First-principles data

[r2SCAN meta-GGA] CaMg7SeSTe6 in Pm: average distance from Mg to its 4 nearest neighbors = 2.736 angstrom, average distance from Ca to its 4 nearest neighbors = 2.976 angstrom
[r2SCAN meta-GGA] LiCaYF6 in P3: elastic stiffness c33 = 173.1 GPa, elastic stiffness c44 = 61.01 GPa, ν (Hill average) = 0.282, isotropic aggregate VP = 5.992 km/s, polycrystalline shear wave velocity = 3.303 km/s, θD from elastic constants = 487.2 K
[WC] iron dioxide in P4_2nm, under uniaxial strain of +1.6% in the [100] direction: maximum local spin moment = 1.422 Bohr magnetons
[HSE06 hybrid DFT] MnFeZn4 in P4/mmm, under uniaxial strain of +1.6% in the [100] direction: magnetic moment = 1.2 μB/atom
[HSE06 hybrid DFT] Na3Ag3Sb2 in R-3m, under uniaxial strain of -1% in the [0001] direction: average Poisson strain = 0.222 %
[DFT (PBEsol)] TiSi3C4 in P3m1 (remark: without LO-TO splitting): highest Γ-point phonon frequency = 856 cm⁻¹
[HSE06 hybrid DFT] CoPdPt2Ni4Ge2Si2 in I4mm: atomic volume = 13 Å³/atom
[DFT-LDA] KMnSe2 in I-4m2: atomic volume = 24 Å³/atom
[r2SCAN meta-GGA] Ag3AuSe2 in R-3m: heat of formation = 0.0 eV per atom [experiment: Ag3AuSe2 (I4132): formation enthalpy -77.17 kJ/mol (powder, 298.15 K, EMF of solid-state galvanic cells)]
[PET-OMat-S (machine-learned potential)] sodium yttrium oxide in P6_3/mmc, under uniaxial strain of -1% in the [11-20] direction: atomic volume = 14 Å³/atom [experiment: unstrained NaYO2 (C2/c): volume 13.62 Å³/atom (diffraction)]
[HSE06 hybrid DFT] MgZnSeS in Pna2_1: calculated electronic band gap = 3.5 eV
[DFT (PBEsol)] Ca2PdAu in Fm-3m, under biaxial strain of -1% in the (110) plane: atomic volume = 22 Å³/atom
[MS1] Rh2Pt in Immm: atomic volume = 14 Å³/atom
[r2SCAN+rVV10+SOC] SrGaAlS4 in P4/nbm: heat of formation = -1.6 eV per atom
[HISS] Y6Zn3AlGa2 in Immm, +1.2% uniaxial strain along [001]: calculated electronic band gap = 0.0 eV
[MGGAC] Ga2Se2Te in R-3m, +1% biaxial strain in the (0001) plane, other dimensions held: density of states within about 0.2 eV of the Fermi energy = 0.227 states/eV per atom